Calculated properties

Calculations on CuNbO$_3$ (space group C2/m, monoclinic) with r2SCAN yield a length of lattice vector a of 9.532 angstrom, a lattice constant b of 8.539 angstrom, a lattice parameter c of 6.749 angstrom, a calculated density of 4.944 g cm⁻³, an average nearest-neighbour interatomic distance of 1.842 angstrom and a β angle of the conventional unit cell of 90.83 °. As measured, CuNbO3 (C2/m) has a = 9.499, b = 8.439, c = 6.768 Å (powder X-ray diffraction, on the paper's own axes).

With PBEsol, we obtain for V$_2$NbCu$_3$ (space group P4/mmm, tetragonal) (lattice parameters set to V$_2$NbIr$_3$ values) a c$_{33}$ of 173.7 GPa, a c$_{44}$ of 93.74 GPa, a ν$_{VRH}$ of 0.339, a polycrystalline longitudinal elastic wave velocity v$_l$ of 4.931 km/s, a polycrystalline transverse sound velocity of 2.436 km/s and a Debye temperature (elastic) of 336.7 K.

Calculations on CrRhAs (space group P-62m) (spins up-up-down) with PBEsol yield a DOS near E$_F$ (about ±0.2 eV) of 0.701 states/eV per atom, a spin polarization near the Fermi level of -7.66 %, a largest local spin magnetic moment μ$_{spin}$ of 3.037 μ_B and an energy relative to the ferromagnetically initialized state of -56.78 meV per Cr atom. When CrRhAs (P-62m) is measured, the ordered moment is 2.21 μB (for Cr, 3.5 K, neutron powder diffraction).

Calculations on PtCu$_3$ (space group Pmm2, orthorhombic) with HSE06 yield a DOS near E$_F$ (about ±0.2 eV) of 0.219 states/eV per atom.

Calculations on Sn$_4$GeTe$_5$ (space group I4/mmm, tetragonal) with PBEsol yield a B$_0$ of 48 GPa. Measurements on Sn0.8Ge0.2Te (alloy, Fm-3m) find a bulk modulus of 36.89 GPa (diamond-anvil synchrotron X-ray diffraction at room temperature).

Calculations on Au2PdSn4 (space group R-3m) with r2SCAN yield a c$_{33}$ of 120.3 GPa, a c$_{44}$ of 14.20 GPa, a ν$_{VRH}$ of 0.405, a polycrystalline longitudinal elastic wave velocity v$_l$ of 3.272 km/s, a polycrystalline transverse sound velocity of 1.308 km/s and a Debye temperature (elastic) of 155.1 K.

Calculations on Sn4SiGe3 (space group R3m) (+1.5% uniaxial strain along [0001]) with LAK yield a DOS near E$_F$ (about ±0.2 eV) of 0.096 states/eV per atom, a ΔE vs. the undeformed cell of 2.069 meV/atom and a uniaxial stress (tension positive) of 1.417 GPa.

Calculations on Pt$_5$S (space group C2/m, monoclinic) with PBEsol (remark: without LO-TO splitting) yield a highest Γ-point phonon frequency of 419 cm^-1.